crystal	space group	functional	remark	energy of formation [eV per atom]	measured
LaPdP	I41md	r2SCAN	-	-1.42	-
Li$_2$CrOCl$_5$	Cm, #8	HSE06	-	-1.37	-
ZrZnGa	C2/m	AM05	doubtful: it includes the strain energy of another functional's geometry	-0.53	-
MgCd$_2$Hg$_2$Se$_5$	Imm2, #44	PET-OMAD-S (machine-learned potential)	-	-0.55	-
NiO	R$\bar{3}$m, #166	r2SCAN	-	-1.20	formation enthalpy -239.7 kJ/mol (powder, 298 K, experimental value from Kubaschewski's thermochemical tables)
BaMgTe2	Cmcm	SevenNet-l3i5 (machine-learned potential)	-	-1.28	-
CaMg$_2$PAs	P3m1, #156	LDA	-	-1.00	-
ordered HgSe$_{0.375}$Te$_{0.625}$	P3m1, #156	r2SCAN	-	-0.20	-
Ba$_2$CaSr$_3$F$_6$	C2/m, #12	PBEsol	-	-2.86	-
Lu$_2$GaTe	R$\bar{3}$m, #166	PET-MAD-S 1.6 (machine-learned potential)	-	-0.94	-
CuAg	I4$_1$/amd, #141	LDA	-	0.13	-
MoNb$_2$TaC$_4$	Pmmm, #47	r2SCAN+D3(BJ)-ATM	-	-0.51	-